{"formula": "Sr2Hf3O8", "sg": "C2/m", "xc": "r2SCAN, of the electrons alone, at long wavelengths", "refr. index": 1.880, "birefringence": 0.168}
{"formula": "In4Sb2Se9", "sg": "P21/m", "case": "(101) surface", "xc": "r2SCAN+rVV10", "ionization potential [eV]": 5.34}
{"formula": "BaIn6Sn", "sg": "P4/mmm", "xc": "r²SCAN", "density [g/cc]": 6.48, "energy above the convex hull of competing phases [meV per atom]": 28, "cohesive energy (E_coh) [eV atom⁻¹]": 2.76, "density of states at the Fermi energy [per eV per atom]": 0.39}
{"formula": "MgZn3Se4", "sg": "P-43m", "xc": "HSE", "calculated Eg^dir [eV]": 2.69, "calculated E_gap with SO coupling [eV]": 2.55}
{"formula": "tetragonal WSi2", "sg": "I4/mmm", "case": "dilute Ga solute", "xc": "r²SCAN", "Ga solution enthalpy [eV]": 0.02, "solution energy of Ga referenced to its chemical potential at saturation [eV]": 0.13, "misfit volume of Ga [Å3]": 2.3, "ΔH_sol(saturation) − ΔH_sol(elemental reference) [eV]": 0.11}
{"formula": "cubic perovskite CaTiO3", "xc": "r²SCAN", "calculated energy gap [eV]": 2.31, "experiment": "CaTiO3 (orthorhombic perovskite, Pnma): band gap = 3.5 eV"}
{"formula": "AlGeTe", "sg": "R-3m", "xc": "r2SCAN+D4", "V/N [Å^3/atom]": 28.3}
{"formula": "Ba5As2O2", "sg": "Ima2", "case": "N-on-O substitution (N(O))", "xc": "r2SCAN+rVV10, against HSE06's band edges", "ionization energy of the deepest defect level, measured from the nearer band edge [eV]": 0.56, "acceptor level position above Ev [eV]": 0.56, "acceptor-related photoluminescence band maximum ħω_max [eV]": 0.73}
{"formula": "Zr3IrS", "sg": "Cmcm", "xc": "r²SCAN", "magnetic moment per atom [μ_B/atom]": 0.00}
{"formula": "PrPd3Zn2 (21-31)", "sg": "P6/mmm", "xc": "r²SCAN", "electron work function [eV]": 3.93}
{"formula": "InCrO3", "sg": "Pnma", "case": "(121) surface", "xc": "HSE06, as a correction to r2SCAN+U+rVV10", "E_vac − E_VBM (HSE06) [eV]": 7.09, "HSE06 electron affinity [eV]": 3.99}
{"formula": "Ge3SbTe6 (1 0 -1)", "sg": "P21/m", "xc": "r2SCAN+rVV10", "electron work function [eV]": 4.50}
{"formula": "Hf7WO16", "sg": "Fm-3m", "xc": "r²SCAN", "largest local moment [μB]": 1.08, "Js [T]": 0.00, "FM stabilisation energy against the most favourable competing order [meV per magnetic atom]": -4}
{"formula": "Hg2SeS", "sg": "P-4m2", "xc": "r²SCAN", "calculated energy gap [eV]": 0.00}
{"formula": "Rh2P", "sg": "Fm-3m", "xc": "r²SCAN", "formation enthalpy [eV atom⁻¹]": -0.84}
{"formula": "Sn8IrW7O32", "sg": "P1", "xc": "r²SCAN", "V/N [Å^3/atom]": 13.5}
{"formula": "YbBr2 (1 2 0)", "sg": "Pbca", "xc": "r²SCAN", "remark": "perhaps lowered by a distortion", "specific surface energy [J/m2]": 0.38}
{"formula": "Be16Ge8Si7CP32", "sg": "I-4", "xc": "r2SCANh", "magnetic moment per atom [μ_B/atom]": 0.00}
{"formula": "La2In (11-23)", "sg": "P-6m2", "xc": "r²SCAN", "specific surface energy [J/m2]": 0.86}
{"formula": "Ca12Fe8Zr7SnSi4O48", "sg": "P-1", "xc": "r2SCAN+U", "V/N [Å^3/atom]": 12.6}
{"formula": "Cu2BeSiTe4", "sg": "I-42m", "xc": "r²SCAN", "density [g/cc]": 5.58, "energy above the convex hull of competing phases [meV per atom]": 35, "cohesive energy (E_coh) [eV atom⁻¹]": 3.35}
{"formula": "BaTm2O4", "sg": "Cmcm", "case": "Sr on Tm's site", "xc": "the study of a defect (r2SCAN, against HSE06's band edges, with one trapped carrier's self-interaction removed)", "energy of formation of the defect with the Fermi energy at the gap centre, in the growth limit that favours it [eV]": 0.22, "mid-gap defect formation energy minimised over sites and allowed chemical potentials [eV]": 0.22}
{"formula": "CaYHfCu4Ge4", "sg": "Imm2", "xc": "r²SCAN", "shear modulus G [GPa]": 71, "elastic modulus [GPa]": 175}
{"formula": "NiAuIn4", "sg": "P4/mmm", "xc": "r²SCAN", "formation enthalpy [eV atom⁻¹]": -0.25}
{"formula": "Zn8In7BP8S8", "sg": "R3m", "case": "no spin", "xc": "B3LYP", "V/N [Å^3/atom]": 22.9}
{"formula": "Sr16Al24SbO48Se3", "sg": "F-43m", "xc": "r²SCAN", "remark": "the magnetic order is undecided", "largest local moment [μB]": 0.47, "Js [T]": 0.01, "magnitude of the spin polarization at the Fermi level [%]": 100}
{"formula": "Mn4FeGa", "sg": "Cm", "xc": "r²SCAN", "bulk modulus [GPa]": 88}
{"formula": "La3B2N4", "sg": "Immm", "xc": "r2SCAN+rVV10", "shear modulus G [GPa]": 81, "elastic modulus [GPa]": 206}
{"formula": "MgGa2SiN4", "sg": "Pmn21", "xc": "optB86b-vdW", "density [g/cc]": 4.61, "energy above the convex hull of competing phases [meV per atom]": 6}
{"formula": "CuHg2InSe4", "sg": "Cm", "xc": "r2SCAN+rVV10", "shear modulus G [GPa]": 16, "elastic modulus [GPa]": 44}
{"formula": "BaAl2Te4", "sg": "P4/nbm", "xc": "a search for surface states (r2SCAN+rVV10)", "calculated extent of unoccupied surface states into the band gap [eV]": 0.00, "calculated intrusion of filled surface bands into the bulk gap [eV]": 0.00, "calculated energy range of the band gap covered by surface states [eV]": 0.00}
{"formula": "Sc2Si", "sg": "I4/mcm", "xc": "r²SCAN", "shear modulus G [GPa]": 51, "elastic modulus [GPa]": 126}